Q: What does PET-OMat-S (machine-learned potential) give for PdS$_2$ (Pnnm)?
A: The average volume per atom is 18.0 A^3/atom.
Experiment gives PdS2 (Pbca) a volume of 18.99 Å³/atom (diffraction).

Task: estimate the DFT (PBEsol) result for ordered W$_{0.5}$Mo$_{0.5}$RhCo$_2$ (Amm2).
Answer: D(E) averaged from about 0.4 eV below to about 0.4 eV above E$_F$ 0.829 states/eV per atom, spin polarization near the Fermi level -2.20 % and largest local magnetic moment (spin contribution) 0.517 Bohr magnetons

Task: estimate the vdW-DF3-opt1 result for VMo4Ge3 (I4/mcm).
Answer: D(E) averaged from about 0.4 eV below to about 0.4 eV above E$_F$ 0.641 states/eV per atom

Q: What does hybrid DFT (HSE06) give for a (010)-oriented surface of Cr$_2$O$_3$ (Immm) (7.7 Å thick film) (remark: not the ground state)?
A: The largest local magnetic moment (spin contribution) is 2.903 Bohr magnetons.

Task: estimate the DFT (PBEsol) result for the neutral O$_{\mathrm{i}}$ defect in BaYCuNiO$_5$ (P4mm) (36-atom supercell, elemental reference states).
Answer: E$_f$ -0.43 eV

Task: estimate the Stillinger-Weber (force field) result for Zn5SSe2Te2 (I-4m2).
Answer: single-crystal elastic constant C44 35.70 GPa, VRH Poisson's ratio 0.323, longitudinal wave velocity of the polycrystalline aggregate 4.870 km s⁻¹, shear sound speed (polycrystalline) 2.491 km s⁻¹ and θ$_D$ from elastic constants 285.9 K

Task: estimate the DFT (r2SCAN) result for the (110) surface of MgY5Sc4 (P4/mmm) (9.7 Å film).
Answer: work function 2.89 eV

Q: What does BLYP give for the (10-10) surface of SrIrRh2Ga4 (R-3m) (4.8 Å film)?
A: The D(E) averaged from about 0.2 eV below to about 0.2 eV above E$_F$ is 0.595 states/eV per atom.

Q: What does DFT (PBEsol) give for a (10-10)-oriented surface of ordered Sc$_{0.5}$Ga$_{0.5}$N (R-3m) (3.6 Å thick film)?
A: The E$_{vac}$ − E$_{VBM}$ is 4.45 eV.

Task: estimate the vdW-DF2 result for LaTaO4 (I41/a).
Answer: calculated band gap E$_g$ 4.73 eV

Task: estimate the DFT (r2SCAN) result for the neutral Vac$_{\mathrm{In}}$ defect (site 3 of 5) in In$_5$GaP$_2$Sb$_4$ (Cm) (supercell of 24 atoms).
Answer: D(E) averaged from about 0.4 eV below to about 0.4 eV above E$_F$ 0.293 states/eV per atom

Q: What does DFT (r2SCAN) give for a (11-20)-oriented surface of Cu$_2$FeAlO$_4$ (P-3m1) (5.6 Å thick film)?
A: The calculated band gap E$_g$ is 0.54 eV.

Task: estimate the PBEsol+DMFT result for ZnCuMo$_2$O$_8$ (P-1).
Answer: calculated band gap E$_g$ 2.02 eV

Q: What does MS0 give for a sheet of Sb6STe8 (Cm) (1 layer)?
A: The calculated band gap E$_g$ is 0.77 eV.

Q: What does DFT (PBEsol) give for Ir substituting for Cu in L12 AuCu3 (Pm-3m) (1 in 24)?
A: The D(E) averaged from about 0.4 eV below to about 0.4 eV above E$_F$ is 0.319 states/eV per atom.

Q: What does DFT (PBEsol) give for HgZn2O3 (Fdd2)?
A: The shear modulus (VRH average) is 23.54 GPa, the Young's modulus (Voigt–Reuss–Hill average) is 66.39 GPa and the VRH Poisson's ratio is 0.410.

Task: estimate the DFT (PBEsol) result for BaAl$_2$S$_4$ (Cccm).
Answer: θ$_D$ from elastic constants 289.4 K

Q: What does DFT (PBEsol) give for the Au$_{\mathrm{Rh}}$ defect (site 2 of 2) in NbRh (P2/m) (1 out of 12)?
A: The D(E) averaged from about 0.4 eV below to about 0.4 eV above E$_F$ is 0.906 states/eV per atom.

Task: estimate the HISS result for Rh$_4$Al (I4/m).
Answer: D(E) averaged from about 0.2 eV below to about 0.2 eV above E$_F$ 0.588 states/eV per atom

Task: estimate the HSEsol result for Ba$_4$CaSn$_3$O$_{12}$ (Im-3m).
Answer: D(E) averaged from about 0.4 eV below to about 0.4 eV above E$_F$ 0.613 states/eV per atom

Q: What does DFT (PBEsol) give for the Ca$_{\mathrm{K}}$ defect (site 1 of 2) in K$_2$BaSnI$_6$ (R3) (1 out of 6)?
A: The net magnetic moment of the simulation cell (spin only) is 1 Bohr magnetons and the largest local magnetic moment (spin contribution) is 0.349 Bohr magnetons.

Task: estimate the PET-OMat-S (machine-learned potential) result for the (010) surface of Ni2MoGe3 (Pmc21) (8.8 Å film).
Answer: surface energy 2.05 J m-2

Task: estimate the DFT (PBEsol) result for the Ag$_{\mathrm{Cu}}$ defect in Cu$_2$InFeSe$_4$ (I-42m) (1 out of 8).
Answer: energy of substitution 0.30 eV

Task: estimate the hybrid DFT (HSE06) result for a (110)-oriented surface of Ag$_3$Al$_7$ (C2/m) (11.5 Å thick film).
Answer: calculated band gap E$_g$ 0.00 eV